Task: estimate the SevenNet-0 (machine-learned potential) result for RuKO4 (I4_1/a) (+3% biaxial strain in the (110) plane).
Answer: V/N 18.8 Å³/atom
In the lab, unstrained RuKO4 (I41/a) shows a volume of 17.03 Å³/atom (diffraction).

Task: estimate the DFT (PBE) result for alpha-Sn (Fd-3m).
Answer: V/N 36.8 Å³/atom
When it is measured, the volume is 34.19 Å³/atom (diffraction).

Q: What does WC give for GeSb2Te4 (I-4m2) (at 4 GPa)?
A: The V/N is 29.2 Å³/atom.

Task: estimate the DFT (PBE) result for L12 SnPt3 (Pm-3m) (at 5 GPa).
Answer: V/N 16.5 Å³/atom
In the lab, SnPt3 (Pm-3m) at ambient pressure shows a volume of 16.00 Å³/atom (diffraction).

Q: What does DFT (PBE) give for Ti2LaKO6 (P4/mmm)?
A: The V/N is 12.2 Å³/atom.

Task: estimate the PET-OMat-S (machine-learned potential) result for ZrN (P-6m2).
Answer: V/N 12.4 Å³/atom
In experiments on ZrN (Fm-3m), the volume is 11.99 Å³/atom (diffraction).

Q: What does MACE-MPA-0+D3(BJ) (machine-learned potential) give for W4Se5Te3 (Cm) (+1.5% uniaxial strain along [001])?
A: The V/N is 22.5 Å³/atom.

Q: What does DFT (PBE) give for Y2La4O9 (C2/m)?
A: The V/N is 15.8 Å³/atom.

Q: What does DFT (PBEsol) give for ZnSiN2 (R-3m) (-3% biaxial strain in the (0001) plane)?
A: The V/N is 8.1 Å³/atom.

Task: estimate the PET-MAD-S 1.6 (machine-learned potential) result for ordered RuGe0.75Si0.25 (R3) (+1% biaxial strain in the (11-20) plane).
Answer: V/N 14.3 Å³/atom

Task: estimate the DFT (PBEsol) result for BC8 Ge (-1% biaxial strain in the (111) plane).
Answer: V/N 20.7 Å³/atom
When unstrained Ge (Fd-3m) is measured, the volume is 22.64 Å³/atom (298 K, diffraction).

Task: estimate the PET-MAD-S 1.6 (machine-learned potential) result for ordered Sn0.25Si0.25Ge0.5 (R3m).
Answer: V/N 25.0 Å³/atom

Task: estimate the PET-OMAD-S (machine-learned potential) result for ordered Mg0.25Zn0.75O (R3m) (-0.5% biaxial strain in the (10-10) plane).
Answer: V/N 11.8 Å³/atom

Q: What does PET-OMat-S (machine-learned potential) give for Cd3Hg2S4Se (R3m)?
A: The V/N is 27.2 Å³/atom.

Q: What does rigid-ion Morse (force field) give for cubic perovskite SnSrO3 (+1% uniaxial strain along [001])?
A: The V/N is 13.5 Å³/atom.
In the lab, unstrained SnSrO3 (Pnma) shows a volume of 13.13 Å³/atom (diffraction).

Q: What does Stillinger-Weber (force field) give for Hg2ZnSTe2 (Imm2)?
A: The V/N is 28.6 Å³/atom.